We ran PBE+D3(BJ) on cubic SrF2 (ε_biax = -3.6% in the (001) plane) and found that its volume is 15.7 A^3/atom. In experiments on unstrained SrF2 (Fm-3m), the volume is 15.54 Å³/atom (diffraction). We ran DFT-PBE on rock salt TiC and found that its volume is 10.2 A^3/atom. When it is measured, the volume is 10.13 Å³/atom (diffraction). We ran PET-OMAD-S (machine-learned potential) on rock salt BaS (Fm-3m, cubic) and found that its volume is 31.9 A^3/atom. Experimentally, it has a volume of 32.58 Å³/atom (diffraction). We ran PBEsol+D3(BJ) on rock-salt NaBr (Fm-3m) (+2% biaxial strain in the (111) plane) and found that its volume is 24.9 A^3/atom. As measured, unstrained NaBr (Fm-3m) has a volume of 26.64 Å³/atom (diffraction). When Na2BeO2 (I4/mmm, tetragonal) is calculated with DFT-PBEsol, the volume is 12.9 A^3/atom. When Na2BeO2 (P21) is measured, the volume is 11.89 Å³/atom (diffraction). We ran DFT-PBEsol on LiZnN (F-43m, cubic) and found that its volume is 9.6 A^3/atom. Experimentally, it has a volume of 9.67 Å³/atom (diffraction). When MgZnO2 (P-4m2, tetragonal) is calculated with CHGNet 0.3.0 (machine-learned potential), the volume is 12.4 A^3/atom. When NbRe2 (P-3m1) is calculated with PET-OMAD-S (machine-learned potential), the volume is 15.4 A^3/atom. We ran rigid-ion Morse (force field) on delafossite CuAlO2 (R-3m, rhombohedral) (16 GPa) and found that its volume is 9.1 A^3/atom. Experimentally, CuAlO2 (R-3m) at ambient pressure has a volume of 10.04 Å³/atom (diffraction). We ran DFT-PBE on face-centered cubic Al and found that its volume is 16.6 A^3/atom. Experimentally, it has a volume of 16.60 Å³/atom (diffraction). We ran revPBE on W3Nb2 (I4/mmm, tetragonal) and found that its volume is 17.1 A^3/atom. When SrAl2Si2 (P-3m1, trigonal) is calculated with DFT (r2SCAN), the volume is 22.6 A^3/atom.